We ran DFT (r2SCAN) on ordered PbS0.75Se0.25 (R3m, No. 160) and found that its E_f is -0.56 eV/atom. We ran MACE-MPA-0 (machine-learned potential) on NbRuPd (P6_3/mmc, No. 194) and found that its average volume per atom is 15.3 A^3/atom. When KCdSbBr5Cl (P1, No. 1) is calculated with PET-OMAD-S (machine-learned potential), the average volume per atom is 34.2 A^3/atom. We ran DFT-PBEsol on ordered GaP0.75Sb0.25 (I-42m, No. 121) and found that its calculated smallest valence-to-conduction band gap at the same k-point is 0.824 eV. We ran DFT (r2SCAN) on In2Sc3N5 (C2/m) (on the lattice of Y2Sc3N5) and found that its wavenumber of the lowest-lying optical phonon at the Brillouin zone centre (negative if imaginary) is 111.5 cm⁻¹. We ran GFN1-xTB (tight binding) on Ge3C (P3m1, No. 156) (remark: without LO-TO splitting) and found that its highest optical phonon frequency at Γ is 499 cm⁻¹. We ran PBEsol+SOC on Ti4TaCo3 (P4/mmm, No. 123) and found that its near-Fermi-level density of states (DOS, window half-width ≈ 0.2 eV) is 1.053 states/eV per atom. When Ca3ZnAl3Cd2 (P-62m, No. 189) is calculated with DFT (LDA) (remark: doubtful: it includes the strain energy of another functional's geometry), the E_f is -0.32 eV/atom. We ran EV93 on RbNaCdSe2 (I-4m2, No. 119) (on the lattice of RbNaCdS2) and found that its calculated VBM–CBM gap is 1.83 eV. We ran DFT (r2SCAN) on SrCoCu2O4 (P4/mmm, No. 123) (remark: doubtful: the cell isn't fully relaxed) and found that its near-Fermi-level density of states (DOS, window half-width ≈ 0.4 eV) is 0.499 states/eV per atom, its DOS spin polarization near EF is -29.91 %, its maximum spin magnetic moment on a single atom is 1.902 μ_B and its mixing energy relative to SrCu3O4 and SrCo3O4 in the P4/mmm structure is -20.47 meV atom⁻¹. When Zr2SSeTe2 (Pm, No. 6) is calculated with BEEF-vdW, the calculated VBM–CBM gap is 0.00 eV. When LaYSbC2 (I4mm, No. 107) (on the lattice of LaYSbO2) is calculated with DFT (r2SCAN), the bulk resistivity × MFP, c direction is 15.40 10⁻¹⁶ Ω m². When HgBe4S5 (I-4m2) is calculated with hybrid DFT (HSE06), the calculated VBM–CBM gap is 3.10 eV. We ran N12 on BeHg3Te4 (P-4m2, No. 115) and found that its c44 is 23.52 GPa, its Poisson's ratio νH in the Hill approximation is 0.318, its polycrystalline longitudinal elastic wave velocity vl is 2.960 km s⁻¹, its isotropic aggregate VS is 1.531 km s⁻¹ and its θD from the mean sound velocity is 161.2 K. When rocksalt MgO (+0.5% uniaxial strain along [111]) is calculated with DFT-PBEsol, the average volume per atom is 9.4 A^3/atom. Experiment gives unstrained MgO (Fm-3m) a volume of 9.44 Å³/atom (diffraction). We ran hybrid DFT (HSE06) on Rh2Ga2Ge (P-3m1, No. 164) and found that its average volume per atom is 15.4 A^3/atom.